Computed values

formula & symmetry & theory & remark & ΔE$_{f}$ [eV per atom] & measured \\
\hline
In$_{4}$SbAs$_{3}$ & No. 215 & PBE+D3(BJ) & doubtful: it includes the strain energy of another functional's geometry & -0.10 & - \\
ScAl3O6 & Cm & vdW-DF & doubtful: it includes the strain energy of another functional's geometry & -3.38 & - \\
NdIrAuSi$_{3}$ & No. 187 & PBE & - & -0.40 & - \\
HfZr$_{3}$Si$_{2}$Ge$_{2}$ & No. 6 & PBE & - & -0.84 & - \\
BiSe & P63/mmc & PET-OMAD-S (machine-learned potential) & doubtful: it includes the strain energy of another functional's geometry & -0.17 & BiSe (P-3m1): formation enthalpy -46.1 kJ/mol (298.15 K) \\
PtPdSnSi & Pmc21 & PBE & doubtful: it includes the strain energy of another functional's geometry & -0.49 & - \\
SnGeSb$_{2}$Te$_{5}$ & No. 8 & PET-OMat-S (machine-learned potential) & - & -0.13 & - \\
NbMo3 & P2/m & MACE-MPA-0 (machine-learned potential) & - & -0.07 & - \\
SnPb$_{7}$ & No. 25 & revTPSS & doubtful: it includes the strain energy of another functional's geometry & 0.39 & - \\
cubic perovskite SrRuO$_{3}$ & - & SevenNet-0 (machine-learned potential) & not the ground state & -1.77 & - \\
AlAsO$_{4}$ & No. 82 & r²SCAN & doubtful: it includes the strain energy of another functional's geometry & -2.10 & AlAsO4 (P3121): formation enthalpy -1431.1 kJ/mol (298.15 K) \\
ZrTiTe$_{4}$ & No. 164 & optB88-vdW & doubtful: it includes the strain energy of another functional's geometry & -0.81 & - \\
Ni$_{4}$AuCuSn$_{2}$ & No. 166 & r²SCAN & doubtful: it includes the strain energy of another functional's geometry & -0.09 & - \\
HfTi$_{6}$N$_{7}$ & No. 139 & PBEsol & - & -1.94 & - \\
alpha-CsPbI$_{3}$ & - & PBE & - & -1.13 & CsPbI3 (Pnma): formation enthalpy -538.9 kJ/mol (solution calorimetry in DMSO) \\
CaCdPb & No. 189 & PBE+D3(BJ) & - & -0.41 & - \\
Ta$_{2}$W$_{2}$Se$_{5}$Te$_{3}$ & No. 156 & rev-vdW-DF2 & - & -0.47 & - \\
CuIn$_{3}$ & No. 221 & PBEsol & - & 0.17 & - \\
Ca3AlN3 & P4/mmm & MACE-MPA-0 (machine-learned potential) & - & -0.83 & - \\
ScBN$_{2}$ & No. 8 & PET-OMAD-S (machine-learned potential) & - & -1.09 & - \\
RuCu$_{2}$Al$_{3}$ & No. 42 & MACE-MPA-0 (machine-learned potential) & - & -0.19 & - \\
Lu$_{4}$AsPSe$_{3}$ & No. 187 & vdW-DF-cx & doubtful: it includes the strain energy of another functional's geometry & -1.29 & - \\
Ru2Cu3 & R-3m & PBEsol & - & 0.14 & - \\
ZrTi3O8 & Pmmm & SevenNet-0 (machine-learned potential) & - & -3.09 & - \\